Computed values

At the optB88-vdW level, La2Ga3C (Imm2, no. 44) shows a calculated Eg of 0.0 eV. According to r²SCAN, Y2MnRe3Al4C2 (Fmmm, no. 69) (on the lattice of Y2MnFe3Al4C2) has a lowest q = 0 optical phonon frequency ν_opt (minus sign if imaginary) of 55.65 1/cm. According to LDA, HfRuN (P4/nmm, no. 129) has a N(E) within ~0.2 eV of EF of 0.703 states/eV per atom. At the mBEEF level, dizirconium silicide (Zr2Si) (I4/mcm, no. 140) (+1.6% biaxial strain in the (001) plane, other dimensions held) shows a calculated Eg of 0.0 eV. When unstrained Zr2Si (tetragonal, I4/mcm) is measured, the band gap is 0 eV (metallic, no gap). According to HSE, SrCaPtZn (F-43m, no. 216) has a mean atomic volume of 25 Å^3/atom. At the HSE level, AlIn3P4 (P-43m, no. 215) shows a calculated min. direct gap of 2.059 eV. Measurements on AlIn3P4 (alloy, P63mc) find a band gap of 2.05 eV (nanostructure, 300 K, cathodoluminescence). At the r²SCAN level, CdHgTe2 (R3m) shows a ρ of 6.668 g/cm3, a mean distance to the closest neighbouring atom of 2.841 Å, a cell length a of 4.645 Å, a c-axis length of 45.44 Å and a mean bond length between the Hg site and its 4 nearest neighbours of 2.845 Å. According to HSE, Si5C3Ge2 (I-4m2, no. 119) (-0.8% biaxial strain in the (001) plane) has a mean atomic volume of 14 Å^3/atom. At the GGA-PBEsol level, VW (Pm-3m, no. 221) shows a N(E) within ~0.2 eV of EF of 0.796 states/eV per atom, a mean carrier speed at the Fermi energy of 5.919 10⁵ m/s, a Drude plasma energy ħω_p averaged over directions of 7.912 eV, a directionally averaged resistivity–mean free path product of 5.848 10⁻¹⁶ Ω m² and an energy difference ΔE with respect to the Cmmm phase of -14.09 meV per atom. According to HISS, Ti2BiSb3 (Fmm2, no. 42) has a calculated Eg of 0.0 eV. At the HSE level, MgCd2Sn (P4/mmm, no. 123) (on the lattice of MgAg2Sn) shows a N(E) within ~0.2 eV of EF of 0.284 states/eV per atom and a mean carrier speed at the Fermi energy of 13.39 10⁵ m/s. According to MACE-MPA-0+D3(BJ) (machine-learned potential), AuBGeO4 (I-4, no. 82) has a stiffness matrix element C44 of 37.02 GPa and a Poisson's ratio (Hill) of 0.373.